| Crystal | Symmetry | System | measured | Theory | Calculated bandgap energy [eV] |
|---|---|---|---|---|---|
| Au3Ca2Si | Pmm2 | - | - | vdW-DF-cx | 0.00 |
| MnCo2Ge | Fm-3m | -4.5% biaxial strain in the (001) plane, other dimensions held | unstrained MnCo2Ge (L21 Heusler, Fm-3m): band gap = 0 eV (metallic, no gap) | HSE | 0.00 |
| CdIr5 | P4/mmm | - | - | r²SCAN | 0.00 |
| SnIrScMg | F-43m | - | - | LDA | 0.53 |